- zinc metaborate in R-3: DFT (r2SCAN) ρ 4.25 g/cc, energy relative to competing phases 85 meV atom⁻¹, atomization energy per atom 5.87 eV per atom; vs experimental value: ZnB2O4 (phase not stated): density 4.2 g/cm³ (single crystal)
- C54 TiGe2 in Fddd, compare: mixture: DFT-LDA LDA equilibrium volume 15.08 Å³ per atom, formation energy in the local density approximation -0.523 eV per atom; vs experimental value: volume 15.97 Å³/atom (diffraction)
- Ir3OsY2 in R-3m: DFT (r2SCAN) average volume per atom 18 Å³ per atom
- CoGeTeO6 in Cm: r2SCAN+U net magnetization 0.0 μB per atom